Simulation summary

| Compound | Symmetry | System | lab value | Functional | Remark | Result |
|---|---|---|---|---|---|---|
| full-Heusler Co$_{2}$FeGa | - | - | - | DFT-r2SCAN | - | bulk modulus 203 GPa |
| C1 Ga1 Nb1 Sc1 | P-6m2 | - | - | DFT-r2SCAN | - | share of the positive part of the expansion at 300 K that modes with a negative Grüneisen parameter cancel, by r2SCAN 0.00 %; mean linear thermal expansion at 300 K in the full quasi-harmonic approximation by r2SCAN 7.4 10⁻⁶/K |
| Ag1 Ca1 O4 P1 | Cmcm | (021)-oriented surface | - | DFT-r2SCAN | - | surface energy 0.79 J/m2 |
| Ba2 Mo3 O10 | C2/m | - | - | r²SCAN+rVV10 | - | net magnetic moment 0.00 μB/atom |
| ordered Mg$_{0.5}$Cd$_{0.5}$Se | P-4m2 | - | - | DFT-r2SCAN | - | volume 27.4 Å³/atom |
| VMn2B4 | Immm | - | - | DFT-r2SCAN | - | shear modulus 221 GPa; Young's modulus 515 GPa |
| Cs2U3O8(TeO3)2 | P-1 | - | - | DFT-HSE06 | - | calculated band gap 3.95 eV |
| tribromofluoromethane (CBr$_{3}$F) | Pnma | (001)-oriented surface | - | r²SCAN+rVV10 | - | surface energy 0.12 J/m2 |
| perovskite HoGaO$_{3}$ | - | - | - | r²SCAN+rVV10 | - | bulk modulus 212 GPa |
| gallium vanadate (GaVO$_{4}$) | Cmcm | - | - | r²SCAN+U | - | density 4.46 g/cm³; energy above competing phases -14 meV/atom |
| andalusite (Al$_{2}$SiO$_{5}$) | - | - | formation enthalpy = -2589.9 kJ/mol (andalusite, 298.15 K) | r²SCAN+rVV10 | - | formation energy -3.25 eV/atom |
| Mn1 O6 Si2 Zn1 | C2/c | - | - | DFT-r2SCAN | - | calculated band gap 2.73 eV |
| LaBiO4 | C2/c | - | - | DFT-HSE06 | - | calculated least direct gap 2.73 eV; calculated band gap with spin-orbit coupling 2.72 eV; density 7.74 g/cm³; energy above competing phases 36 meV/atom |
| sinnerite (Cu$_{6}$As$_{4}$S$_{9}$) | - | - | - | DD-RSH-CAM with spin-orbit coupling | - | calculated band gap 1.18 eV |
| Co3 Cu1 Y4 | Pmm2 | - | - | DFT-PBEsol | - | volume 19.7 Å³/atom |
| CdAlBiTe | R3m | - | - | r²SCAN's bands fitted to HSE06's (with spin-orbit coupling) | - | band gap of the bands used, in HSE06 with spin-orbit coupling 0.32 eV |
| Cu2 Te3 | Pmma | element: Cu | - | r²SCAN, harmonic | - | lowest optical phonon at Γ (negative if imaginary) by r2SCAN 34 cm⁻¹; highest phonon at Γ without the LO shift by r2SCAN 192 cm⁻¹; lowest phonon among the waves that double the cell (negative if imaginary) by r2SCAN 23 cm⁻¹; most imaginary phonon (negative, or 0 if there is none) by r2SCAN 0 cm⁻¹; top of the phonon spectrum by r2SCAN 204 cm⁻¹; mean phonon frequency by r2SCAN 105 cm⁻¹ |
| Cu4 Sr3 | Cmcm | - | - | r²SCAN, with independent particles | - | film's extinction coefficient k at 193 nm 1.06; film's refractive index n at 193 nm 0.82 |
| Ca1 Ga2 P2 | P6$_{3}$/mmc | (10-11)-oriented surface | - | r²SCAN+rVV10 | may be polar | surface energy 1.10 J/m2 |
| ordered Hg$_{0.5}$Cd$_{0.5}$BeS$_{2}$ | I-42m | - | - | an independent-particle absorption spectrum (r²SCAN+rVV10, shifted to HSE06's gap) | - | calculated height of the onset of absorption above the band gap 0.04 eV; birefringence at 589 nm 0.121; refractive index at 589 nm 2.55 |
| Cu10 La1 Y1 | Pmmm | - | - | DFT-r2SCAN | - | bulk modulus 115 GPa |
| P2 S6 Sb1 Tl1 | P2$_{1}$ | - | band gap = 2.34 eV (powder, diffuse reflectance) | r²SCAN+rVV10 | - | calculated band gap 2.14 eV |
| AgCuCdSiTe4 | I-4 | (100) surface | - | DFT-r2SCAN | - | surface energy 0.38 J/m2 |
| Bi6ZrO12 | P1 | - | - | DFT-HSE06 | - | volume 15.0 Å³/atom |
| Bi2 Pt1 Zr6 | P-62m | (10-10)-oriented surface | - | DFT-r2SCAN | - | work function 3.91 eV |
| GeSiS4 | I-4 | - | - | DFT-r2SCAN | - | formation energy -0.57 eV/atom |
| Ca3 O9 Tl4 | Cm | - | - | r²SCAN0, of the electrons alone, at long wavelengths | - | birefringence 0.030; refractive index 2.113 |
| MnCoP2 | Pmc21 | - | - | DFT-r2SCAN | - | net magnetic moment 0.00 μB/atom |
| Mg1 Mn6 O12 | Cc | - | - | DFT-r2SCAN | - | largest atomic moment 3.11 μB; magnetisation 0.00 T; lead of parallel spins over the best other order -53 meV per magnetic atom |
| Co2 Ni1 | Pnma | - | - | DFT-r2SCAN | - | volume 10.7 Å³/atom |
| Al6 Pd5 | P-3m1 | - | - | DFT-r2SCAN | - | volume 15.0 Å³/atom |
| ψ-Au$_{3}$In$_{2}$ | - | (01-12)-oriented surface | - | r²SCAN+rVV10 | - | surface energy 1.00 J/m2 |